Calculated properties

When Ge1 S1 Sb2 Te3 [No. 160] is calculated with rev-vdW-DF2, the volume is 28.9 Å³/atom.

When ordered CdAl0.5Ga1.5S4 [No. 5] is calculated with r2SCAN meta-GGA, the mean distance from Ga to its 4 nearest neighbours is 2.285 Å and the mean distance from Al to its 4 nearest neighbours is 2.257 Å.

We ran DFT-LDA on a substitutional Ni impurity at the Si site in C11b tungsten silicide (5.56% Ni doping, -3.6% biaxial strain in the (001) plane) and found that its density of states within about 0.4 eV of the Fermi level is 0.290 states/eV per atom.

We ran DFT-LDA on a substitutional I impurity at the Te site in ordered HgTe0.25S0.75 [No. 215] (on 1 of 4 sublattice sites) and found that its calculated gap between filled and empty levels is 0.000 eV.

We ran DFT (PBE) on Al2 Ga3 N2 P3 [No. 8] and found that its lattice constant a is 6.298 Å, its lattice constant b is 3.636 Å and its lattice constant c is 15.00 Å.

We ran PBE+SOC on Ta substituting for Nb in Nb6AlIn [Pm-3] (16.7% Ta) and found that its density of states within about 0.4 eV of the Fermi level is 1.268 states/eV per atom.

We ran MACE-MPA-0 (machine-learned potential) on Ga substituting for Ge in GeSiCSn [P63mc] (1 in 8) and found that its substitution energy is 0.31 eV.

We ran r2SCAN meta-GGA on a neutral interstitial H atom in Al2 Pb1 S4 [No. 66] (calculated in a cell of 28 atoms) and found that its net spin moment of the cell is 1 μB and its largest spin moment on one atom is 0.163 μB.

We ran r2SCAN meta-GGA on the (110) molybdenum surface (t_film = 11.1 Å) and found that its work function is 4.50 eV. In experiments on it, the work function is 4.95 eV ((110) face).

When a two-dimensional crystal of scandium(III) chloride [No. 148] (number of layers: 2) is calculated with r2SCAN+D3(BJ), the mean electron effective mass is 2.25 m_e.

We ran revTPSS on the (0001) hexagonal germanium oxide surface (t_film = 5.7 Å) and found that its calculated smallest direct gap is 2.402 eV. As measured, bulk GeO2 (hexagonal, quartz type, P3121) has a band gap of 6.6 eV.

When the (11-20) surface of Pb2SSe [R-3m] (8.5 Å film) is calculated with HSE06@PBE, the calculated smallest direct gap is 1.759 eV. Experiment gives bulk PbS0.5Se0.5 (alloy, Fm-3m) a band gap of 0.33 eV (300 K).